When orthorhombic Nb5 Ti1 (Cmmm) is calculated with DFT (r2SCAN), the near-Fermi-level density of states (DOS, window half-width ≈ 0.2 eV) is 1.461 states/eV per atom. When tetragonal ordered Cs$_{0.5}$Rb$_{0.5}$LiTe (P4mm) is calculated with DFT (PBEsol), the m$_e$* is 0.24 m_e. When KLiSe (P-6m2) is calculated with WC, the m$_e$* is 0.28 m_e. When alpha-Rh$_2$As is calculated with MACE-MPA-0 (machine-learned potential), the V/N is 15.5 Å³ per atom. We ran evGW@r²SCAN on chalcopyrite ZnSnAs2 (I-42d) (+1% biaxial strain in the (001) plane) and found that its calculated band gap is 0.55 eV. In experiments on unstrained ZnSnAs2 (I-42d), the band gap is 0.7 eV. We ran PET-OMat-S (machine-learned potential) on GaAlNSb (Cc) and found that its B$_0$ is 86 GPa. When trigonal ordered In$_{0.75}$Al$_{0.25}$P$_{0.5}$As$_{0.5}$ (P3m1) (ε_[1-100] = -3%, uniaxial) is calculated with DFT (PBEsol) (remark: without LO-TO splitting), the top zone-centre optical mode is 376 cm⁻¹. When rhombohedral Au1 La1 O2 (R-3m) ((0001) plane strained biaxially by +1.5%) is calculated with N12 (remark: without LO-TO splitting), the top zone-centre optical mode is 620 cm⁻¹. When rhombohedral Cu3 Mg2 Ni1 (R-3m) is calculated with PET-OMat-S (machine-learned potential), the lowest zone-centre optic mode frequency (negative when imaginary) is 98.42 cm⁻¹. We ran hybrid DFT (HSE06) on orthorhombic Al2 N1 P1 (Pmc2$_1$) ((010) plane strained biaxially by -3%) and found that its calculated band gap is 1.20 eV. When orthorhombic Cu1 Hf2 Ni1 (Amm2) is calculated with SevenNet-0 (machine-learned potential), the lowest zone-centre optic mode frequency (negative when imaginary) is 61.14 cm⁻¹. We ran CHGNet 0.3.0 (machine-learned potential) on FeCo2Sb (I4/mmm) (-0.5% biaxial strain in the (001) plane) and found that its E$_{strained}$ − E$_{unstrained}$ is 0.134 meV atom⁻¹ and its average in-plane normal stress (+ tensile, − compressive) is -0.288 GPa. We ran OFR2 on tetragonal Pt1 Rh1 (P4/mmm) (remark: doubtful) and found that its Fermi velocity averaged over the Fermi surface is 3.920 10⁵ m/s. When orthorhombic Li3 Se2 Ta1 Te2 (Cmm2) (+1.5% strain along [010], no Poisson relaxation) is calculated with PET-OMat-S (machine-learned potential), the E$_{strained}$ − E$_{unstrained}$ is 0.369 meV atom⁻¹ and the uniaxial tensile stress (negative in compression) is 0.229 GPa. When tetragonal Ge1 Ti3 (I4/mmm) is calculated with hybrid DFT (HSE06), the elastic stiffness constant C$_{13}$ is 75.73 GPa, the elastic stiffness constant C$_{33}$ is 257.4 GPa, the elastic stiffness constant C$_{44}$ is 101.2 GPa and the ν$_{VRH}$ is 0.270. We ran PET-MAD-S 1.6 (machine-learned potential) on tetragonal ordered Ta$_{0.2}$Nb$_{0.8}$ (I4/m) and found that its B$_0$ is 111 GPa. When MoN2 (P63/mmc) (+1.6% uniaxial strain along [1-100]) is calculated with PET-OMat-S (machine-learned potential), the E$_{strained}$ − E$_{unstrained}$ is 3.481 meV atom⁻¹ and the uniaxial tensile stress (negative in compression) is 7.737 GPa. When tetragonal Mo3 Nb1 Ta2 (P4/mmm) is calculated with LAK, the formation enthalpy is -0.16 eV/atom. We ran DFT (PBEsol) on zircon-type ScVO$_4$ (I4$_1$/amd) and found that its V/N is 11.6 Å³ per atom. Measurements on it find a volume of 11.72 Å³/atom (diffraction). When monoclinic ordered MgZnSn$_{0.5}$Si$_{0.5}$O$_4$ (C2/m) is calculated with HSE12, the V/N is 10.4 Å³ per atom. When rhombohedral Br1 F2 Rb1 (R-3m) is calculated with r²SCAN+D3(BJ), the m$_e$* is 1.14 m_e. When rhombohedral Ca2 N4 Se1 Sr6 (R3m) ((0001) plane strained biaxially by -0.8%) is calculated with PET-MAD-S 1.6 (machine-learned potential) (remark: without LO-TO splitting), the top zone-centre optical mode is 450 cm⁻¹. We ran DFT (r2SCAN) on trigonal Cd2 Rh3 Sb1 (P-3m1) (in the unit cell of Rh$_3$Zn$_2$Sb) and found that its near-Fermi-level density of states (DOS, window half-width ≈ 0.2 eV) is 0.546 states/eV per atom. When trigonal Ba1 La1 Sn2 Zn2 (P-3m1) is calculated with DFT (LDA), the near-Fermi-level density of states (DOS, window half-width ≈ 0.2 eV) is 0.517 states/eV per atom. When trigonal Ag1 Sc1 Te2 (P3m1) is calculated with DFT (r2SCAN), the calculated band gap is 0.80 eV. When monoclinic Ca1 Mg2 Se3 Te3 Y3 (Cm) is calculated with DFT (LDA) (remark: doubtful: it includes the strain energy of another functional's geometry), the formation enthalpy is -1.42 eV/atom. We ran WC on Cd2MnS3 (P63mc) (+3% biaxial strain in the (11-20) plane) (remark: not the ground state) and found that its net magnetization is 0.83 μ_B/atom. When CsCl-type CoSi ((001) plane strained biaxially by -2.25%) is calculated with DFT (PBEsol), the lowest zone-centre optic mode frequency (negative when imaginary) is 265.9 cm⁻¹. We ran DFT (r2SCAN) on tetragonal Bi1 Cu2 Li1 S4 (I-42m) ((001) plane strained biaxially by -0.75%) and found that its a is 5.462 angstrom, its lattice parameter c is 11.14 angstrom, its D$_{calc}$ is 4.706 g/cm^3, its average distance from each atom to its closest neighbor is 2.333 angstrom, its minimum first-shell distance around Li is 2.411 angstrom and its maximum first-shell Li–neighbour separation r$_{max}$ is 2.411 angstrom. We ran MACE-MPA-0 (machine-learned potential) on rhombohedral ordered Mg$_{0.5}$Hg$_{0.5}$Se$_{0.75}$Te$_{0.25}$ (R3m) (+2% biaxial strain in (11-20), no Poisson relaxation) and found that its lowest zone-centre optic mode frequency (negative when imaginary) is 21.67 cm⁻¹. We ran DFT (r2SCAN) on tetragonal Ba1 Ca4 Cd1 (P4/mmm) ((001) plane strained biaxially by +1.5%) and found that its lowest zone-centre optic mode frequency (negative when imaginary) is 38.93 cm⁻¹. When monoclinic Ir1 O4 Rb4 (C2/m) (in the unit cell of Cs$_4$IrO$_4$) is calculated with hybrid DFT (HSE06), the largest single-site spin moment (m$_{max}$) is 1.458 μ_B.